Calculated properties

According to r2SCAN+rVV10, a (100) slab of Ag(NH₃)Br in P2₁/m (top layer Br, then 2 H, from the bulk band edges) has an ionisation energy of 6.97 eV.

At the r2SCAN level, a (210) slab of orthorhombic La₂TiO₅ (top layer O, then 2 O, from the bulk band edges) shows an ionisation energy of 5.97 eV.

At the r2SCAN level, the (112) surface of Ba3SiO5 in I4/mcm (ending in half a plane of Ba over O, from the bulk band edges) shows an ionisation energy of 2.45 eV.

According to HSE06, a (11-20) slab of cesium manganese triiodide in P6₃/mmc (top layer half a layer of CsMnI, then 2 I, from the bulk band edges) has an ionisation energy of 5.88 eV.

According to r2SCAN+rVV10, the (110) surface of Ba2ZnSb2 in Ibam (ending in Ba over Sb, from the bulk band edges) has an ionisation energy of 2.62 eV.

At the HSE06 level, a (311) slab of Cu₂ZnO₄ in Fd-3m (top layer 2 O (out of 3 O), then O, from the bulk band edges) shows an ionisation energy of 6.66 eV.

According to r2SCAN, the (100) surface of TiV2O7 in Pa-3 (ending in O over V, from the bulk band edges) has an ionisation energy of 9.05 eV.

Experimentally, SnSe (orthorhombic (GeS-type, Pnma)) has an ionisation energy of 4.92 eV ((100) face, XPS secondary cut-off). At the r2SCAN+rVV10 level, a (111) slab of beta-stannous selenide (top layer SnSe, then SnSe, from the bulk band edges) shows an ionisation energy of 4.58 eV.

According to r2SCAN+U, a (110) slab of Y₃MoO₇ in C222₁ (top layer half a layer of O, then 2 O, 2 Y, 2 Y, 2 O, 2 O and 3 O, from the bulk band edges) has an ionisation energy of 5.28 eV.

At the r2SCAN level, the (110) surface of Cu2GaAlSe4 in I-4 (ending in CuAlSe2 over CuGaSe2, from the bulk band edges) shows an ionisation energy of 5.24 eV.

At the r2SCAN level, the (001) surface of Ho2Zn(SO4)2(TeO3)2 in P-1 (ending in Ho over O, from the bulk band edges) (remark: 4f levels left out) shows an ionisation energy of 7.65 eV.

At the HSE06 level, the (111) surface of DyNiBi in F-43m (ending in Dy over Ni, from the bulk band edges) (remark: 4f levels left out) shows an ionisation energy of 3.14 eV.